DFT results

BaPtBiO₆ (P312), under uniaxial strain of +0.5% in the [11-20] direction / HSE06 (remark: doubtful: the cells may differ in a second way, such as a distortion that only some of them made, so their differences needn't come from the stated change) / density of states within about 0.2 eV of the Fermi level: 0.497 states/eV per atom / energy relative to the unstrained cell: -3.616 meV/atom / uniaxial stress, positive in tension: 0.883 GPa
rock salt zinc(II) oxide, under uniaxial strain of -1% in the [001] direction / PBEsol (remark: without LO-TO splitting) / highest zone-center phonon: 272 cm⁻¹; vs measured: ZnO (P63mc): highest zone-centre phonon = 552 cm⁻¹ (the silent B1 mode, at 10 K, by inelastic neutron scattering, on a single crystal)
NaScBi₂O₆ (R3) / r2SCAN+D3(BJ)-ATM / formation energy: -1.93 eV per atom
Au₂Ag₂SnSb (I4mm) / HSE06 / calculated band gap: 0.00 eV
SrIrNiZn (R3m) / MACE-MPA-0 (machine-learned potential) / volume: 20.9 Å³ per atom
Zr₃S₅Te (P3m1), under uniaxial strain of -1.5% in the [11-20] direction / rVV10 / lowest optical phonon at the zone centre (negative if imaginary): 21.78 cm⁻¹
Mg2SiGe2 (Cm) / PET-OMat-S (machine-learned potential) (remark: doubtful: it relaxed to a cell whose proportions differ from the given one's by over 8%) / shear modulus (Hill average): 12.28 GPa / Young's modulus (Hill average): 34.04 GPa / Poisson's ratio (Hill average): 0.387 / longitudinal speed of sound in a polycrystal: 4.404 km/s / transverse speed of sound in a polycrystal: 1.895 km/s / elastic Debye temperature: 229.0 K
SrMoF₆ (C2/m), +0.75% biaxial strain parallel to (100) / LDA / calculated band gap: 0.00 eV
K2CsOI (P4/mmm) / HSE12s / calculated smallest direct gap: 1.728 eV
CuIr₃ (Cmmm), under uniaxial strain of -1.2% in the [100] direction / HSE06 (remark: without LO-TO splitting) / highest zone-center phonon: 234 cm⁻¹
ordered Mg₀.₅Zn₀.₅SiN₂ (I-4) / HSE06+BSE / refractive index at 589 nm with excitons: 2.209
ScAg₂In₄ (P4/mmm) / PBEsol / formation energy: -0.23 eV per atom
BaNa2HfSe3S (Cm) / r²SCAN / calculated smallest direct gap: 2.759 eV
Hf2Mn3Ga (R-3m), +1% biaxial strain in the (0001) plane, other dimensions held / r²SCAN / density of states within about 0.2 eV of the Fermi level: 0.810 states/eV per atom / energy relative to the unstrained cell: 4.207 meV/atom / mean in-plane stress, positive in tension: 4.596 GPa
KCd₂InSe₄ (I-42m) / PBEsol / volume: 30.7 Å³ per atom
MnCoNi₁₀ (C2/m) / PBEsol / magnetic moment: 0.92 μB per atom
TaPt₅ (C2/m), +3% biaxial strain parallel to (001) / EAM (force field) / volume: 15.9 Å³ per atom
Zn₃PI₃ (Pm) / r²SCAN (remark: doubtful: two programs disagree under PBEsol) / hole mass (harmonic mean over directions): 1.018 m_e
Ba₂AlNbO₆ (barium aluminum niobate) (Fm-3m) / HSE06 / calculated band gap: 4.46 eV
LiCd₂AlSe₄ (I-4), at 2 GPa / PBEsol / volume: 24.2 Å³ per atom
Sn₄S₅ (I4/m) / r²SCAN / lowest optical phonon at the zone centre (negative if imaginary): 57.44 cm⁻¹
LaZnAl (Imma) / LDA / density of states within about 0.2 eV of the Fermi level: 0.577 states/eV per atom
RbBrCl2 (R-3m) / RPA@r2SCAN (remark: doubtful: it includes the strain energy of another functional's geometry) / formation energy: -1.23 eV per atom; vs measured: RbBrCl2 (phase not stated): formation enthalpy = -116.2 kcal/mol (298 K)
InTaO₄ (indium tantalate) (I4₁/a) / MACE-MPA-0+D3(BJ) (machine-learned potential) / volume: 11.6 Å³ per atom; vs measured: InTaO4 (P2/c): volume = 11.98 Å³/atom (diffraction)
V4S5Te3 (P3m1) / optB88-vdW / calculated band gap: 0.00 eV
ZrIr₂Zn (P4/mmm), +1.5% biaxial strain parallel to (110) / PET-OMat-S (machine-learned potential) / energy relative to the unstrained cell: 8.209 meV/atom / mean in-plane stress, positive in tension: 5.459 GPa
BaPdP₂ (Cmcm) / HSE06 / volume: 20.9 Å³ per atom
NbSnS2Se2 (P-3m1), +2.4% biaxial strain in the (0001) plane, other dimensions held / r2SCAN+D3(BJ) / mean distance to the nearest neighbour: 2.605 Å / shortest distance from Nb to its first shell of neighbours: 2.635 Å / longest distance from Nb to its first shell of neighbours: 2.635 Å
Li₂PbGeS₄ (I-42m), at the lattice parameters of Li₂PbGeSe₄ / SOGGA11-X / calculated smallest direct gap: 4.644 eV
4H-tin(IV) sulfide, (0001) plane strained biaxially by +4.5%, remaining dimensions unchanged / r2SCAN+D3(BJ) / energy relative to the unstrained cell: 43.91 meV/atom / mean in-plane stress, positive in tension: 6.229 GPa
ordered Cd₀.₂₅Zn₀.₇₅Te (P-4m2), -1.6% biaxial strain parallel to (001) / r²SCAN (remark: without LO-TO splitting) / highest zone-center phonon: 197 cm⁻¹
Nb2Pd (I4/mcm) / r²SCAN (remark: without LO-TO splitting) / highest zone-center phonon: 303 cm⁻¹